Computed values

According to PBEsol, Fr₂CdH₄ in I4/mmm, tetragonal (+3.6% shear strain between [001] and [110]) (remark: doubtful: two programs disagree under PBEsol) has a frequency of the lowest Γ-point optical mode (negative values denote imaginary frequencies) of -59.13 1/cm.

According to HSE06, ordered CaTiSn₀.₅Si₀.₅O₅ in C2, monoclinic (+1.5% biaxial strain in the (010) plane) (remark: without LO-TO splitting) has an ω_max(Γ) of 933 1/cm.

According to PBEsol, Mn3Ge in Fm-3m (remark: doubtful) has a computed band-gap energy of 0.0 eV. Experiment gives Mn3Ge (phase not stated) a band gap of 0 eV (a metal, no gap).

At the PBEsol level, CsPbCO₃F in P6̄m2, hexagonal (+0.5% biaxial strain in the (0001) plane) shows a frequency of the lowest Γ-point optical mode (negative values denote imaginary frequencies) of 31.18 1/cm.

According to EAM (force field), TiAuAl in P6₃/mmc, hexagonal (remark: doubtful: it relaxed to a cell whose proportions differ from the given one's by over 8%) has an atomic volume of 18 A^3/atom.

At the HSE06 level, Al₃Ni₂ in Immm, orthorhombic (remark: doubtful: it relaxed to a cell whose proportions differ from the given one's by over 8%) shows a frequency of the lowest Γ-point optical mode (negative values denote imaginary frequencies) of 109.1 1/cm.

At the HSE06 level, Ta₈Pd in I4/mmm, tetragonal (at 3 GPa) shows an atomic volume of 17 A^3/atom.

At the PBEsol level, Ga₆AlSb₇ in I4̄m2, tetragonal shows a formation enthalpy of -0.1 eV/atom.

At the PBEsol level, ZnAlBiS in R3m, rhombohedral shows a frequency of the lowest Γ-point optical mode (negative values denote imaginary frequencies) of 42.95 1/cm.

According to LDA, NO2 in P-1 (at 2 GPa) has an atomic volume of 10 A^3/atom. As measured, NO2 (P21/c) at ambient pressure has a volume of 13.54 Å³/atom (228 K, diffraction).

According to PBEsol, NaLi3Zr2Se6 in C2 has a highest Γ-point phonon frequency of the simulation cell of 284.8 1/cm, an excess enthalpy over a mechanical mixture of C2/m Na₂ZrSe₃ and C2/m Li₂ZrSe₃ of 9.326 meV per atom and a hole effective mass (harmonic mean over directions) of 0.391 m_0.

According to LDA (VWN), CaPd2PAs in I4mm has a mean density of states in a window of roughly ±0.2 eV centred on E_F of 0.385 states/eV per atom.

At the OFR2 level, ordered KCuSe₀.₅Te₀.₅ in P6̄m2, hexagonal shows an atomic volume of 26 A^3/atom.

According to vdW-DF3-opt2, YC₈ in P6/mmm, hexagonal has a formation enthalpy of 0.0 eV/atom.

At the r2SCAN+D4 level, ordered LiMg₀.₅Zn₀.₅N in R3m, rhombohedral (+3% shear strain between [11-20] and [1-100]) shows a static ε_r of 12.

At the HSE06 level, CdZn₃Hg₂S₅Se in Cm, monoclinic (+1.2% biaxial strain in the (001) plane) shows a frequency of the lowest Γ-point optical mode (negative values denote imaginary frequencies) of 22.72 1/cm.